Simulation summary

compound  symmetry  case  functional  remark  result  lab value
ordered Cd0.25Zn0.75S0.75Te0.25  #156  -  PET-MAD-S 1.6 (machine-learned potential)  -  lowest q = 0 optical phonon frequency ν_opt (minus sign if imaginary) 41.11 1/cm  -
FeGa2Si  #194  -  PBEsol+SOC  -  average DOS within approximately ±0.2 eV of the Fermi level 0.406 states/eV per atom  -
Cd2TiSe2S2  #42  -  LAK  -  calculated VBM–CBM gap 1.64 eV  -
LiSe  #2  -  GGA-PBEsol  -  lowest q = 0 optical phonon frequency ν_opt (minus sign if imaginary) 110.5 1/cm  -
BiSbS2Te  #8  -  r²SCAN+D3(BJ)  doubtful: the cell and its end members may not have kept one structure  energy of mixing ΔE_mix (reference states: Bi2S2Te and Sb2S2Te, both in space group R3m) -0.325 meV per atom  -
Tl2SiSe3  #2  -  SevenNet-0 (machine-learned potential)  -  volume per atom 32.8 Å3/atom  -
AgAuSnO2  #15  -  BEEF-vdW  -  directionally averaged hole effective mass (harmonic mean) 0.595 m_0  -
Ti5WGa2  I4/mmm  -  PET-OMat-S (machine-learned potential)  without LO-TO splitting  maximum zone-center phonon frequency (no LO-TO splitting) 255 1/cm  -
Ti2RuSi2  #71  -  r²SCAN  without LO-TO splitting  maximum zone-center phonon frequency (no LO-TO splitting) 509 1/cm  -
PbHg4Se4Te  #119  in the unit cell of CdHg4Se4Te  r²SCAN  -  nearest-neighbor distance averaged over all atoms 2.674 Å; average distance from the Pb site to its 4 nearest neighbors 2.884 Å  -
ordered Sr0.5Ca1.5Rh3Mg  #160  -  PET-OMat-S (machine-learned potential)  -  volume per atom 19.4 Å3/atom  -
Au2CaSnSe2Te2  #5  -  r²SCAN  doubtful: the cells may differ in a second way, such as a distortion that only some of them made, so their differences needn't come from the stated change  ΔHf -0.61 eV per atom  -
ordered PbGe0.5Si0.5Te4  #12  -  GGA-PBEsol  -  volume per atom 33.0 Å3/atom  -
Zn4HgTe5  R3m  -  Stillinger-Weber (force field)  -  Hill shear modulus 18.71 GPa; E_VRH 49.88 GPa; single-crystal elastic constant C11 78.79 GPa; single-crystal elastic constant C12 37.89 GPa; single-crystal elastic constant C13 34.44 GPa; single-crystal elastic constant C33 76.11 GPa  -
Nd2CuO4-type La2PdO4  -  -  GGA-PBEsol  -  volume per atom 14.5 Å3/atom  volume 14.82 Å³/atom (diffraction)
tetragonal Pt2Si  -  uniaxial strain ε = -1% along [001]  HSE  -  lowest q = 0 optical phonon frequency ν_opt (minus sign if imaginary) 146.7 1/cm  -